crystal  symmetry  system  method  result  experiment
Cs6Cd2O5  C2/m, monoclinic  -  r²SCAN+rVV10  net magnetization 0.00 Bohr magnetons per atom  -
ErSbTe  P4/nmm, tetragonal  -  DFT (PBE)  D_calc 8.28 g/cm3; decomposition energy ΔEd (compound minus competing phases) -35 meV atom⁻¹; Fermi-level density of states 0.25 per eV per atom  -
CdGaAlTe4  I-4, tetragonal  -  HSE06 hybrid DFT  theoretical smallest direct gap 2.13 eV  -
Li3Zn2H5(BH4)2  C2, monoclinic  -  DFT (PBE)  cell volume per atom 10.4 Å³/atom  -
Ni2ZrAl  Fm-3m  -  r2SCAN meta-GGA  net magnetization 0.00 Bohr magnetons per atom  -
CeRhAs  P6_3mc, hexagonal  -  r2SCAN meta-GGA  ΔHf -1.25 eV atom⁻¹  -
Ra2BaPtPo2  P-3m1, trigonal  compare: mixture  DFT-LDA  volume V calculated within the local density approximation (LDA) 39.95 Å³/atom; formation energy in the local density approximation -1.124 eV atom⁻¹  -
AgCuS  Cmcm, orthorhombic  -  r²SCAN+rVV10  D_calc 6.35 g/cm3; decomposition energy ΔEd (compound minus competing phases) 35 meV atom⁻¹; cohesive energy 3.62 eV atom⁻¹  density = 6.26 g/cm³ (stromeyerite, from X-ray cell)
CuMn2InTe4  I-42m, tetragonal  transition: Néel  r²SCAN+rVV10 fit to orders  Weiss constant from a fit to ordered spin states -357 K; spin-wave bandwidth from exchange constants fitted to magnetic orderings 29 meV; spin-wave velocity vsw from exchange constants fitted to different magnetic orders 14.1 km s⁻¹  -
EuMn2Ge2  I4/mmm, tetragonal  -  r2SCAN meta-GGA  modulus of elasticity in shear 50.9 GPa; modulus of elasticity 122 GPa  -
vesignieite (BaCu3V2O8(OH)2)  C2/m, monoclinic  -  r2SCAN meta-GGA  cell volume per atom 11.6 Å³/atom  volume = 11.64 Å³/atom (diffraction)
Sc2IrIn8  P4/mmm, tetragonal  -  r2SCAN meta-GGA  modulus of elasticity in shear 27.5 GPa; modulus of elasticity 74 GPa  -
CoFe2Se4  Pban, orthorhombic  -  r2SCAN meta-GGA  D_calc 4.71 g/cm3; cohesive energy 3.81 eV atom⁻¹  -
RbCu2As4  P42/mmc  -  r²SCAN+rVV10  ΔHf -0.09 eV atom⁻¹  -
NaCo3O6  Cm, monoclinic  -  DFT (PBEsol)  ΔHf -1.24 eV atom⁻¹  -
beta-Ca(BH4)2  P4_2/m, tetragonal  -  r2SCAN meta-GGA  ΔHf -0.40 eV atom⁻¹  -